| Crystal | Symmetry | System | Method | Remark | Result | experimental value |
|---|---|---|---|---|---|---|
| ZrMgN2 | Fd-3m | - | hybrid DFT (HSE06) | - | calculated least direct gap 1.70 eV; calculated band gap with spin-orbit coupling 1.68 eV | - |
| Al8Lu3Tm | R3m | - | DFT (r2SCAN) | - | mean energy of a set of vacancies 1.82 eV | - |
| HgTa4Se2 | I4/mmm | - | r²SCAN+rVV10 | - | shear modulus 41 GPa; Young's modulus 103 GPa | - |
| IrRuFe2 | Fm-3m | - | DFT (r2SCAN) | - | net moment 0.0 μB/atom | - |
| Bi2Th | Pnma | compare: structure | BEEF-vdW against the same structure relaxed again | - | energy in BEEF-vdW above the lower structure in its try's report 1 meV per atom | - |
| Hf3PbB5 | P-6m2 | - | DFT (r2SCAN) | - | calculated band gap 0.0 eV | - |
| SnTiCu2Cs2O6 | P2/c | (010) face | r²SCAN+rVV10 | - | semilocal ionisation energy 2.29 eV; semilocal electron affinity 0.83 eV | - |
| WSb2O6 | P42/mnm | - | DFT (r2SCAN) | - | volume 15 Å³/atom | WSb2O6 (P-1): volume = 14.04 Å³/atom (295 K, diffraction) |
| Li12Zr26N39 | P-3 | - | DFT (r2SCAN) | - | volume 12 Å³/atom | - |
| MgCuBa2O2SeF | P4/nmm | - | HSE06+D3 | - | calculated band gap 2.7 eV | - |
| zinc uranate | Cmmm | - | DFT (r2SCAN) | - | mean surface energy of the equilibrium shape 0.72 J/m²; share of the equilibrium shape on its main form of face 29 %; flatness of the equilibrium shape 1.14; elongation of the equilibrium shape 1.33; sphericity of the equilibrium shape 0.90; formation energy of a 5 nm particle -2.635 eV per atom | - |
| In7MnAg8Te12Se3I | P1 | - | r²SCAN+rVV10 | - | volume 32 Å³/atom | - |
| V3RhMg2O8 | R-3m | - | DFT (r2SCAN) | - | net moment 0.4 μB/atom | - |
| AgCa8Ba7O16 | Pm | - | DFT (r2SCAN) | - | density 4.91 g/cm³; energy above competing phases 119 meV/atom; cohesive energy 5.21 eV/atom | - |
| InHgCuTe3 | Cm | - | r²SCAN+rVV10 | - | density 6.72 g/cm³; energy above competing phases 4 meV/atom; cohesive energy 2.78 eV/atom | - |
| Y5NiBi2 | Pnma | (001) surface, no spin | DFT (PBEsol) | - | work function 3.0 eV | - |
| ruthenium diboride | R-3m | - | DFT (r2SCAN) | - | energy of formation -0.3 eV/atom | - |
| AlRbSi | P4/nmm | - | DFT (r2SCAN) | - | shear modulus 15 GPa; Young's modulus 36 GPa | - |
| TaBiNa6O8 | P2 | (10-1) face | DFT (r2SCAN) | - | surface energy 0.7 J/m2 | - |
| SnPd3Sc4 | Im-3m | - | DFT (r2SCAN) | - | net moment 0.0 μB/atom | - |
| Fe3MnBa8S16 | Pm | - | hybrid DFT (HSE06) | - | calculated band gap 0.0 eV | - |
| Al9La2 | Cmcm | - | DFT (r2SCAN) | - | volume 21 Å³/atom | - |
| SmCoGe2 | Cmcm | - | DFT (r2SCAN) | - | volume 18 Å³/atom | - |
| Ir3Os5W5Ti3Li3Si8 | Amm2 | - | DFT (r2SCAN) | - | bulk modulus 223 GPa | - |
| copper(II) hydrogen sulfate | P2_1/c | - | r²SCAN+U | the magnetic order is undecided | largest atomic moment 0.78 μB; magnetisation 0.08 T; lead of parallel spins over the best other order 0.0 meV per magnetic atom | - |
| MgV2O3 | Immm | - | hybrid DFT (HSE06) | - | net moment 0.0 μB/atom | - |
| Cu3AsTe4 | I-42m | - | DFT (r2SCAN) | - | energy of formation -0.1 eV/atom | - |
| VTaO5 | Pnma | element: O | r²SCAN+U | - | energy of a vacancy of O in a face 3.34 eV | - |
| sillimanite (Al2SiO5) | - | - | hybrid DFT (HSE06) | - | calculated least direct gap 7.23 eV; density 3.24 g/cm³; energy above competing phases 9 meV/atom | band gap = 9.1 eV (single crystal, XPS valence edge plus core-level electron energy loss onset), density = 3.25 g/cm³ (sillimanite, natural fibrous gem) |
| Rh15Ni48Y | P-6m2 | - | DFT (r2SCAN) | - | volume 12 Å³/atom | - |
| ordered Ba0.75Sr0.25Al2 | Pmm2 | - | DFT (r2SCAN) | - | energy above competing phases 11 meV/atom; states at Fermi level 0.12 per eV per atom | - |
| MoZnPoO6 | P2_12_12 | - | hybrid DFT (HSE06) | - | energy of formation -1.5 eV/atom | - |